Crystal	Symmetry	System	Functional	Remark	Result	lab value
GaBP$_2$	#156	-	DFT-PBE	-	unit cell dimension a 3.524 Å; cell parameter along the c axis 5.958 Å; density 3.691 g/cm^3; average distance from each atom to its closest neighbor 2.090 Å	-
Na$_2$CaH$_2$Cl$_2$	#123	-	r²SCAN+rVV10	-	formation energy from the elements -1.3 eV per atom	-
iron platinum germanide (Fe$_6$PtGe)	#123	-1.6% uniaxial strain parallel to [001]	SevenNet-l3i5 (machine-learned potential)	doubtful: it relaxed to a cell whose proportions differ from the given one's by over 8%	average volume per atom 13 Å3/atom	-
lanthanum cobalt silicide (LaCo$_3$Si$_2$)	#191	-	DFT-PBEsol	-	average volume per atom 14 Å3/atom	-
Al4GaInAs6	C222	ε_biax = -1.2% in the (001) plane	DFT-PBEsol	-	direction-averaged hole mass m$_h$ (harmonic mean) 0.183 m₀; strain-induced change in total energy 2.340 meV atom⁻¹; average in-plane stress (σ$_{xx}$ + σ$_{yy}$)/2 (tensile > 0) -1.287 GPa	-
ordered ZnS$_{0.5}$Se$_{0.5}$	#115	-1% (001) biaxial strain	HSE06@PBE	-	calculated electronic band gap 2.5 eV	-
Li2NbOsS6	R-3	at 8 GPa	DFT-PBEsol	-	volume change -9.381 %	-
copper indium gallium sulfide (Cu$_2$InGaS$_4$)	#82	-	MACE-MPA-0+D3(BJ) (machine-learned potential)	-	average volume per atom 20 Å3/atom	-
GaAl	P-3m1	+1.2% biaxial strain in the (0001) plane	DFT-PBE	doubtful	strain-induced change in total energy 2.245 meV atom⁻¹	-
Ga$_2$BP$_3$	#44	-	r²SCAN+D4	without LO-TO splitting	top zone-centre optical mode 699 cm⁻¹	-
B2 TiRh	Pm-3m	-	DFT-PBEsol	-	D(E) averaged from about 0.2 eV below to about 0.2 eV above E$_F$ 1.383 states/eV per atom; Fermi velocity averaged over the Fermi surface 3.500 10⁵ m/s	-
simple cubic Bi	-	1 GPa	DFT-PBE	-	unit cell dimension a 3.252 Å; density 10.09 g/cm^3; average distance from each atom to its closest neighbor 3.252 Å; shortest Bi–X distance (X in the first shell) 3.252 Å; maximum first-shell bond length around bismuth 3.252 Å; volume change -2.009 %	Bi (arsenic structure, R-3m) at ambient pressure: density = 9.75 g/cm³
scandium gallium aluminum nitride (ScGaAl$_2$N$_4$)	#99	-3% strain along [100], no Poisson relaxation	DFT-PBE	doubtful	average high-frequency dielectric constant 9.639; directionally averaged long-wavelength refractive index 3.105	-
scandium yttrium aluminum oxide (ScYAl$_2$O$_6$)	#155	-	SCAN	-	calculated min. direct gap 4.510 eV	-
rubidium vanadium niobium oxide (Rb$_2$VNbO$_6$)	#225	-	DFT-PBEsol	-	formation energy from the elements -2.3 eV per atom	-
L12 Pt$_3$Mn	#221	FM	revPBE	-	net magnetization 1.1 μB/atom	Pt3Mn (Cu3Au type, Pm-3m): saturation moment per atom = 1.03 μB (77 K)
ordered CaS$_{0.5}$Se$_{0.5}$	#187	-	MACE-MPA-0 (machine-learned potential)	-	average volume per atom 31 Å3/atom	-
copper indium tungsten oxide (CuInW$_2$O$_8$)	#15	+1.2% (100) biaxial strain	DFT-PBEsol	-	unit cell dimension a 9.428 Å; lattice parameter b 11.77 Å; cell parameter along the c axis 5.039 Å; density 8.008 g/cm^3; average distance from each atom to its closest neighbor 1.903 Å; shortest In–X distance (X in the first shell) 2.136 Å	CuInW2O8 (C2/c): a = 9.658, b = 11.65, c = 4.986 Å (X-ray diffraction, on the paper's own axes)
intermetallic IrNi$_3$	#166	-	DFT-PBEsol	-	D(E) averaged from about 0.2 eV below to about 0.2 eV above E$_F$ 1.802 states/eV per atom; Fermi velocity averaged over the Fermi surface 2.306 10⁵ m/s; spin polarization P close to the Fermi level -41.75 %; largest on-site spin moment 0.703 μ_B	-
lutetium scandium manganese oxide (LuScMn$_2$O$_6$)	#164	-	DFT (r2SCAN)	-	net magnetization 0.8 μB/atom	-
MgGeZn$_4$O$_6$	#156	-	DFT-PBE	-	density 4.835 g/cm^3; average distance from each atom to its closest neighbor 2.012 Å; unit cell dimension a 3.309 Å; cell parameter along the c axis 16.45 Å; ⟨d$_{NN}$⟩ (Ge site, 4-fold coordination) 2.226 Å	-
ordered Sn$_{0.5}$Ge$_{0.25}$Si$_{0.25}$	#12	+1.5% (100) biaxial strain	DFT (LDA)	-	calculated electronic band gap 0.0 eV	-
In2Ga3P5	R3m	-	SevenNet-l3i5 (machine-learned potential)	-	lowest optical phonon frequency at Γ (imaginary shown as negative) 46.25 cm⁻¹	-
Fe4Co5Ni	Cmmm	-	SevenNet-0 (machine-learned potential)	doubtful: it relaxed to a cell whose proportions differ from the given one's by over 8%	lowest optical phonon frequency at Γ (imaginary shown as negative) -110.8 cm⁻¹	-